crystal; space group; system; theory; remark; result; observed
rhombohedral ordered In0.5Ga1.5O3; R-3, #148; -; DFT (r2SCAN); -; B_0 216 GPa; -
monoclinic MnV5O12; Pm, #6; -; r²SCAN+U; -; "shear modulus 122 GPa; tensile modulus 314 GPa"; -
GeSi2N4; Fd-3m; -; DFT (PBEsol); -; formation enthalpy -0.85 eV per atom; -
cubic nitrogen trifluoride; I-43m, #217; (310) face; r²SCAN+rVV10; -; surface energy σ 0.04 J m-2; -
monoclinic V2WO8; Cm, #8; -; hybrid DFT (HSE06); -; theoretical minimum direct band gap 2.95 eV; -
rhombohedral BTO; -; -; r²SCAN, for one domain at 0 K; -; magnitude of the longitudinal piezoelectric coefficient d_33 along c 12.8 pC/N; -
MoB2; P63/mmc; -; DFT (r2SCAN); -; mean atomic volume 9.5 Å^3/atom; MoB2 (P6/mmm): volume = 8.14 Å³/atom (diffraction)
K2SbAsS4; Pc; temperature: 600, bands: hse06, doping: 21; Boltzmann transport at a constant relaxation time (r²SCAN's bands fitted to HSE06's, with spin-orbit coupling); -; "thermoelectric power for 10²¹ electrons/cm³ at 600 K assuming a constant relaxation time -122 μV/K; conductivity mass for n-type doping of 10²¹ cm⁻³ at 600 K 1.12 m₀; n-type Fermi surface complexity factor N_v*K* (10²¹ cm⁻³, 600 K) 2.9; maximum n-type power factor at 600 K (τ = 10 fs) 37.7 μW/(cm K²); peak thermoelectric power factor (PF) for electrons along the most favorable axis at 600 K with a constant relaxation time of 10 fs 52.0 μW/(cm K²); n-type power factor anisotropy at 600 K (best-axis peak over worst-axis value at the same doping) 2.8"; -
orthorhombic GaSbS; Pbam, #55; -; r²SCAN+rVV10; -; "ω_max(Γ) without LO-TO splitting 348 1/cm; position of the strongest IR band 253 1/cm; fraction of the total IR intensity in the strongest line 43 %; integrated molar absorption coefficient of the strongest IR line 314 km/mol per formula unit; total IR intensity per unit volume 9.38 km/mol per Å³"; -
K3TaSeS3; R3c; -; r²SCAN+rVV10; -; formation enthalpy -1.43 eV per atom; -
Li2MgZnTi12N16; P4/mmm; (001) surface; DFT (r2SCAN); -; surface energy σ 1.28 J m-2; -
FeCo2Ni3; Cmmm; -; phonons alone in PBEsol, with the spins held in order, at 300 K; -; "intrinsic (phonon-limited) resistivity ρ at 300 K 2.15 μΩ-cm; electron MFP for e-ph scattering ℓ_e-ph(300 K) 67.2 nm"; -
tetragonal Zn2PdO3; P42/mmc, #131; temperature: 300; Boltzmann equation in PET-MAD, on a structure that the potential relaxed and DFT didn't; -; "relative coherence contribution to the lattice thermal conductivity at 300 K (BTE, machine-learned potential) 0.97 %; relative contribution of four-phonon processes to the scattering of heat-carrying modes at 300 K, from the Boltzmann transport equation with a machine-learned potential 10.3 %; κ-weighted median phonon MFP (MLIP, BTE, 300 K) 58.0 nm; BTE-calculated a-axis lattice thermal conductivity κ_L at T = 300 K using a machine learning potential (MLP) 33.60 W m-1 K-1; phononic thermal conductivity κ_ph parallel to the crystallographic b axis at 300 K from the BTE with a machine learning potential (MLP) 33.60 W m-1 K-1; c-axis lattice thermal conductivity at 300 K from the Boltzmann transport equation with a machine-learned potential 18.27 W m-1 K-1"; -
tetragonal Cu5AgBe4; P4/m, #83; -; DFT (r2SCAN); -; net magnetization 0.00 μ_B/atom; -
rhombohedral MgGa2N2; R-3m, #166; -; hybrid DFT (HSE06); -; net magnetization 0.00 μ_B/atom; -
rhombohedral Li5Pd4Pt; R-3m, #166; spin-orbit: if heavy; the bands' velocities (r²SCAN, with PBEsol's spin-orbit correction); -; plasma frequency ω_p (r²SCAN, with any spin-orbit correction) 6.07 eV; -
HfGeTe; P4/nmm; -; r²SCAN+D4; -; mean atomic volume 21.2 Å^3/atom; volume = 21.22 Å³/atom (diffraction)
orthorhombic ZnSi3P2; Cmc21, #36; (001) face; DFT (r2SCAN); may be polar; surface energy σ 0.81 J m-2; -
NdScTe6; C2/m; -; r²SCAN+rVV10; -; mean atomic volume 29.7 Å^3/atom; -
inverse Heusler Fe2CoSi; F-43m; -; DFT (r2SCAN); -; formation enthalpy -0.32 eV per atom; -
tetragonal tantalum dioxide; I41/amd, #141; -; DFT (r2SCAN); -; formation enthalpy -2.78 eV per atom; -
CaYbSi; F-43m; (331) surface; r²SCAN+rVV10; -; surface energy σ 0.90 J m-2; -
2H delafossite silver aluminate; -; -; DFT (r2SCAN); -; formation enthalpy -2.18 eV per atom; -
orthorhombic Co7ZnB4; Cmmm, #65; (101) face; DFT (r2SCAN); -; work function 4.70 eV; -